Crystal; Symmetry; Method; Result; experimental value
chalcopyrite CuAlS₂; -; OFR2; bulk modulus K 90 GPa; bulk modulus 99 GPa (chalcopyrite)
CeWO4Cl; Pc; PBEsol; calculated bandgap 0.0 eV; -
rutile MgF₂; P4₂/mnm, No. 136; vdW-DF3-opt2; "isotropic modulus of rigidity 51.4 GPa; orientation-averaged Young's modulus 131 GPa; Poisson coefficient ν in the isotropic approximation 0.277; elastic stiffness constant C11 133 GPa; elastic stiffness constant C12 89.7 GPa; elastic stiffness constant C13 60.7 GPa"; shear modulus 53.9 GPa, Young's modulus 117 GPa (tetragonal, ceramic), Poisson's ratio 0.27 (polycrystal, hot pressed), C11 138 GPa (single crystal), C12 87 GPa (tetragonal, single crystal, 298 K), C13 62.9 GPa (sellaite, single crystal)
2H-MoSe2; P63/mmc; HSE06+D3; "elastic stiffness constant C33 88.5 GPa; elastic stiffness constant C44 32.2 GPa; elastic stiffness constant C66 86.0 GPa"; C33 54.9 GPa (femtosecond pump-probe), C44 17.75 GPa (Raman spectroscopy), C66 71 GPa (single crystal, micro-Brillouin light scattering)